At the r2SCAN level, cubic AsInIr (F-43m) shows a mean atomic volume of 20 A^3/atom.

According to rev-vdW-DF2, orthorhombic InSn (Cmme) has a mean atomic volume of 29 A^3/atom.

At the PBEsol level, cubic CuO6Sr2W (Fm-3m) shows a density ρ of 7.003 g/cc, a mean distance to the closest neighbouring atom of 2.103 Å, an a-axis lattice constant of 7.894 Å and a mean distance between the tungsten site and the 6 closest atoms of 1.916 Å.

At the HSE06 level, hexagonal AsCaLi (P-62m) shows a theoretical minimum vertical band gap of 1.992 eV.

According to PBE, CSiO4 (Fmmm) (at 6 GPa) (remark: doubtful) has a theoretical band gap E_g of 4.5 eV.

At the PBE level, CsCl-type TaW shows a formation enthalpy of -0.1 eV/atom.

According to PBE, monoclinic N5TiZr4 (C2/m) (+3% biaxial strain in the (001) plane, other dimensions held) has a mean distance to the closest neighbouring atom of 2.246 Å, a d_min(Ti–first shell) of 2.240 Å and a distance from Ti to its farthest first-shell neighbor of 2.297 Å.

In the lab, GaP (P63mc) shows a band gap of 2.19 eV (nanostructure, film, 10 K, photoluminescence excitation). According to LDA, wurtzite GaP (P63mc) has a theoretical band gap E_g of 1.3 eV.

According to LDA, tetragonal HfN2Zr (P4/mmm) has a D(E) averaged from about 0.2 eV below to about 0.2 eV above E_F of 0.311 states/eV per atom.

At the WC level, rhombohedral Al2GaInSe6 (R3) shows a mean atomic volume of 22 A^3/atom.

According to r²SCAN+D3(BJ), monoclinic In8S2Se3Te3 (Pm) has a formation enthalpy of -0.6 eV/atom.

At the r2SCAN level, Cu3Au-type Pt3Sn (at 2 GPa) shows a D(E) averaged from about 0.2 eV below to about 0.2 eV above E_F of 0.271 states/eV per atom and a ⟨v_F⟩ of 3.234 10⁵ m/s.

At the SevenNet-l3i5 (machine-learned potential) level, cubic Co3Pt (Pm-3m) (remark: without LO-TO splitting) shows a highest-frequency Γ mode without LO–TO splitting of 220 cm^-1.

According to PET-OMat-S (machine-learned potential), trigonal CoO2Zn (P3m1) (+1.5% biaxial strain in the (0001) plane) (remark: not the ground state) has a mean atomic volume of 13 A^3/atom.

At the WC level, triclinic H3NaNbO (P-1) shows a D(E) averaged from about 0.4 eV below to about 0.4 eV above E_F of 0.168 states/eV per atom.

According to PBEsol, tetragonal Pb4Se5Sn (I4/mmm) (+2.4% biaxial strain in the (001) plane) has an a-axis lattice constant of 4.395 Å, a lattice constant c of 30.27 Å, a density ρ of 7.626 g/cc, a mean distance to the closest neighbouring atom of 3.010 Å, a d_min(Sn–first shell) of 2.974 Å and a distance from Sn to its farthest first-shell neighbor of 3.108 Å.